Calculated properties

PET-OMat-S (machine-learned potential) predicts that IrCuAl₂ (#123) has a formation energy of -0.57 eV per atom.

revPBE predicts that Mn₃Sn (#194) (remark: doubtful: it includes the strain energy of another functional's geometry) has a formation energy of 0.17 eV per atom.

LDA gives SnWO₅ (#107) (remark: doubtful: it includes the strain energy of another functional's geometry) a formation energy of -2.00 eV per atom.

PBEsol gives PbCaZr₂O₆ (#160) a formation energy of -2.93 eV per atom.

r2SCAN gives ordered Mg₀.₂₅Hg₀.₅Zn₀.₂₅O (#47) a formation energy of -1.03 eV per atom.

PBEsol gives Sr₂PtSO₆ (#87) (remark: doubtful: it includes the strain energy of another functional's geometry) a formation energy of -1.64 eV per atom.

PBE+D3(BJ) gives ordered WSnS₀.₅Se₃.₅ (#6) a formation energy of -0.35 eV per atom.

vdW-DF-C09 gives NiBrI (#160) (remark: doubtful: it includes the strain energy of another functional's geometry) a formation energy of -0.67 eV per atom.

Experiment gives CaTiO3 (perovskite, Pnma) a formation enthalpy of -397 kcal/mol (298 K). TPSS predicts that cubic CaTiO₃ (#221) (remark: doubtful: it includes the strain energy of another functional's geometry) has a formation energy of -3.16 eV per atom.

LDA predicts that LaYB8C4 (I4/mmm) has a formation energy of 0.07 eV per atom.

rVV10 predicts that Al₃B₃N₄P₂ (#156) (remark: doubtful: it includes the strain energy of another functional's geometry) has a formation energy of -0.17 eV per atom.

LAK predicts that BaCaMg4As4 (P2/m) has a formation energy of -1.00 eV per atom.

r2SCAN predicts that Pt₄IrAl₃ (#156) (remark: doubtful: it includes the strain energy of another functional's geometry) has a formation energy of -0.66 eV per atom.

PET-OMat-S (machine-learned potential) predicts that PbGeAs₂ (#160) (remark: doubtful: it includes the strain energy of another functional's geometry) has a formation energy of 0.08 eV per atom.

LDA gives ordered Ga₀.₁₂₅Al₀.₈₇₅ (#166) a formation energy of 0.00 eV per atom.

PET-OMat-S (machine-learned potential) gives CdSn₂Se₂Te (#15) (C2 order with 56% unlike pairs) a formation energy of -0.39 eV per atom.

PBE predicts that ScYAl2O6 (P4/mmm) (remark: doubtful: it includes the strain energy of another functional's geometry) has a formation energy of -3.00 eV per atom.

PBE gives TaS (#62) a formation energy of -0.69 eV per atom.

SevenNet-l3i5 (machine-learned potential) predicts that SrPbNb₂O₆ (#123) has a formation energy of -2.35 eV per atom.

PET-OMAD-S+D3(BJ) (machine-learned potential) gives YSc4InN6 (Cm) a formation energy of -1.77 eV per atom.

PBEsol gives Ge₃C (#115) (remark: doubtful: it includes the strain energy of another functional's geometry) a formation energy of 0.54 eV per atom.

r²SCAN+rVV10 predicts that NbW₃S₈ (#44) (remark: doubtful: it includes the strain energy of another functional's geometry) has a formation energy of -1.02 eV per atom.

PBE predicts that VZrS₄ (#10) (remark: doubtful: it includes the strain energy of another functional's geometry) has a formation energy of -1.15 eV per atom.

LDA gives eta-Ta₂N₃ (remark: doubtful: it includes the strain energy of another functional's geometry) a formation energy of -1.49 eV per atom.

LDA predicts that HfGeSi₂O₈ (#119) (remark: doubtful: it includes the strain energy of another functional's geometry) has a formation energy of -2.81 eV per atom.

PET-OMat-S (machine-learned potential) gives Ga₅AlP₆ (#21) a formation energy of -0.46 eV per atom.

MACE-MPA-0 (machine-learned potential) predicts that WSiC₂ (#156) has a formation energy of 0.09 eV per atom.

r2SCAN gives MnCoPt3Fe3 (P-4m2) (remark: doubtful: it includes the strain energy of another functional's geometry) a formation energy of -0.29 eV per atom.

PBEsol gives Zr4Al2CO (P-3m1) a formation energy of -1.10 eV per atom.

PET-OMat-S (machine-learned potential) gives Sr₂InVS₆ (#25) a formation energy of -1.14 eV per atom.

r²SCAN+D3(BJ)-ATM predicts that Bi₄O₃S₃ (#5) has a formation energy of -0.80 eV per atom.

When PbTiO3 (P4mm) is measured, the formation enthalpy is -1194 kJ/mol (298 K, Kubaschewski's thermochemical tables). r2SCAN gives PbTiO₃ (#160) a formation energy of -2.58 eV per atom.